Simulation summary

With HISS, we obtain for the (112̄0) facet of rhombohedral ZnCo₃ (R3̄m) (6.3 Å thick film) (remark: doubtful: the run may have ended in a false, metastable or unconverged electronic or spin state) a net spin moment of 1.45 μ_B/atom. Calculations on rhombohedral CrAgTe₂ (R3̄m) with WC yield a net spin moment of 0.75 μ_B/atom. With DFT-LDA, we obtain for tetragonal SnCo₂Ti (P4/mmm) a net spin moment of 0.27 μ_B/atom. When SnCo2Ti (Fm-3m) is measured, the saturation moment per atom is 0.5275 μB. Calculations on Ti2ZrMoSe8 (C2/m) with r2SCAN meta-GGA yield a net spin moment of 0.18 μ_B/atom. Calculations on the (100) facet of monoclinic Ni₃Pt₂Co₂ (C2/m) (8.0 Å thick film) with BEEF-vdW yield a net spin moment of 0.95 μ_B/atom. Calculations on HoOH (F-43m) with HSE06 hybrid DFT yield a net spin moment of 1.33 μ_B/atom. With DFT (PBEsol), we obtain for the (101) facet of tetragonal Fe₂SrP₂ (I4/mmm) (3.6 Å thick film) a net spin moment of 0.76 μ_B/atom. With HSE12, we obtain for SmH2 (Fm-3m) a net spin moment of 2.00 μ_B/atom. With HSEsol, we obtain for the (100) facet of tetragonal AmOCl (P4/nmm) (7.9 Å thick film) a net spin moment of 2.00 μ_B/atom. Calculations on orthorhombic Ni₂PtCo₃Mn₂ (Cmmm) with AM05+SOC yield a net spin moment of 1.52 μ_B/atom. Calculations on YURh4B4C2 (Cmmm) with r2SCAN meta-GGA yield a net spin moment of 0.17 μ_B/atom. Calculations on orthorhombic Ag₃NiCo₄ (Cmmm) with HSE06 hybrid DFT yield a net spin moment of 1.13 μ_B/atom. Calculations on tetragonal Co₂PdIrSi₂ (P4mm) with HSE12 (remark: doubtful: it relaxed to a cell whose proportions differ from the given one's by over 8%) yield a net spin moment of 0.52 μ_B/atom. Calculations on the (100) facet of monoclinic Ni₄Pt₂Co (C2/m) (8.4 Å thick film) with DFT (PBEsol) yield a net spin moment of 0.80 μ_B/atom. Calculations on the (001) surface of CeSbTe (P4/nmm) (9.0 Å film) with r2SCAN meta-GGA yield a net spin moment of 0.30 μ_B/atom. With DFT-LDA, we obtain for the (001) facet of tetragonal SnTiZr (I4/mmm) (7.8 Å thick film) a net spin moment of 0.05 μ_B/atom. Calculations on the (11-20) surface of CoAg (P3m1) (4.0 Å film) with HSE12 (remark: doubtful: the cells may be in different spin or electronic states, so their differences needn't come from the stated change) yield a net spin moment of 1.07 μ_B/atom. With HSE06 hybrid DFT, we obtain for rhombohedral PdCo (R3̄m) (remark: doubtful: the cells may be in different spin or electronic states, so their differences needn't come from the stated change) a net spin moment of 1.15 μ_B/atom. Experiment gives PdCo (Fm-3m) a saturation moment per atom of 1.16 μB (extrapolated to 0 K and infinite field, magnetic induction). With DFT (PBEsol), we obtain for Ta4CoIr5Al6 (I-42m) a net spin moment of 0.06 μ_B/atom. Calculations on cubic SmN (Fm3̄m) with HISS yield a net spin moment of 2.50 μ_B/atom. In the lab, SmN (Fm-3m) shows a net moment of 0.0175 μB/atom (roughly, with spin and orbital parts nearly cancelling). With DFT (PBEsol), we obtain for the (100) facet of tetragonal CrHfN (P4/nmm) (6.2 Å thick film) a net spin moment of 0.13 μ_B/atom. Calculations on the (110) facet of tetragonal Al₂AgMn (P4/mmm) (9.8 Å thick film) with HSE06 hybrid DFT yield a net spin moment of 0.88 μ_B/atom. With DFT (PBEsol), we obtain for the (110) facet of cubic ZnRhFeTa (F4̄3m) (8.5 Å thick film) a net spin moment of 0.17 μ_B/atom. With HSE06 hybrid DFT, we obtain for the (112̄0) facet of hexagonal CuUGe (P6̄m2) (6.1 Å thick film) a net spin moment of 1.03 μ_B/atom. With HSE06 hybrid DFT, we obtain for La3CoGa3Ge2 (P-62m) a net spin moment of 0.08 μ_B/atom. Calculations on the (101̄0) facet of hexagonal CoWGe (P6̄2m) (10.4 Å thick film) with r2SCAN meta-GGA (remark: doubtful: the cells may differ in a second way, such as a distortion that only some of them made, so their differences needn't come from the stated change) yield a net spin moment of 0.19 μ_B/atom. With vdW-DF2, we obtain for the (112̄0) facet of rhombohedral AlCu₂Co (R3m) (7.8 Å thick film) a net spin moment of 0.23 μ_B/atom. With HSE06 hybrid DFT, we obtain for hexagonal Ni₃PtCo₃ (P6₃/m) a net spin moment of 1.27 μ_B/atom. With DFT-LDA, we obtain for the (010) facet of orthorhombic Ir₅Mn (Cmmm) (22.7 Å thick film) a net spin moment of 0.29 μ_B/atom. With r2SCAN meta-GGA, we obtain for the (010) facet of monoclinic WNiO₄ (P2₁/c) (7.0 Å thick film) a net spin moment of 0.33 μ_B/atom. With HSE06 hybrid DFT, we obtain for the (110) surface of Fe4PtNi (Pmmm) (8.3 Å film) a net spin moment of 2.29 μ_B/atom. Calculations on the (101) facet of tetragonal ZnCo₂Sc₃ (P4/mmm) (5.9 Å thick film) with MGGAC yield a net spin moment of 0.16 μ_B/atom.